First-principles data

Q: What does r2SCAN give for a (101) slab of Hf2Sn intermetallic (space group I4/mcm) (slab thickness = 12.9 Å)?
A: The vacuum work function is 3.67 eV.

Task: estimate the optB86b-vdW result for 1T-platinum disulfide (space group P-3m1).
Answer: calculated widest band gap in the vicinity of the Fermi level 0.272 eV and calculated HOMO-LUMO gap 0.272 eV
As measured, it has a band gap of 0.7 eV (powder, quoted from Hulliger).

Q: What does HSEsol give for Zr3Fe4In (space group C2/m)?
A: The average DOS within approximately ±0.4 eV of the Fermi level is 0.357 states/eV per atom.

Task: estimate the r2SCAN result for a (101) slab of LaY2Sc2 intermetallic (space group P4/mbm) (slab thickness = 11.5 Å).
Answer: ⟨dNN⟩ 3.237 Å, slab thickness between the outermost nuclei 10.85 Å and shortest interatomic contact 3.066 Å

Task: estimate the PBEsol result for a (11-20) slab of BaIr intermetallic (space group P6_3/mmc) (slab thickness = 10.9 Å).
Answer: average DOS within approximately ±0.2 eV of the Fermi level 1.196 states/eV per atom

Q: What does HSE06 give for a Sr-for-Ba substitution (Sr(Ba)) in Ba3Au4Al4 intermetallic (space group I-42m) (1 out of 9)?
A: The substitutional energy is -0.13 eV.

Q: What does r2SCAN give for neutral antisite Al on the Cr sublattice (Al(Cr)) in CrAl7 intermetallic (space group Fm-3m) (32-atom simulation cell, Al-rich chemical potentials) (remark: doubtful)?
A: The defect formation energy is -0.04 eV.

Q: What does MACE-MPA-0 (machine-learned potential) give for a Pt-for-Ag substitution (Pt(Ag)) (13-fold site) in AgCu2 intermetallic (space group C2/m) (1 out of 12)?
A: The substitutional energy is -0.44 eV.

Q: What does r2SCAN give for a vanadium-for-Nb substitution in NbCrN (niobium chromium nitride) (space group P4/nmm) (x_V = 12.5%)?
A: The average DOS within approximately ±0.4 eV of the Fermi level is 0.387 states/eV per atom.

Task: estimate the HSE06 result for a neutral Nb vacancy (V(Nb)) (site 1 of 2) in Ta2Nb4C3N3 (space group P-3m1) (48 atoms/cell).
Answer: average DOS within approximately ±0.4 eV of the Fermi level 0.237 states/eV per atom

Q: What does HSE06 give for a (100) slab of Sc2PdCu2 intermetallic (space group P4/mbm) (slab thickness = 13.7 Å)?
A: The vacuum work function is 3.05 eV.

Q: What does BEEF-vdW give for a (11-20) film of Sr2AsI (about 9 Å thick (on the ordered crystal's own axes), with N for the outermost As)?
A: The ionisation energy is 3.07 eV.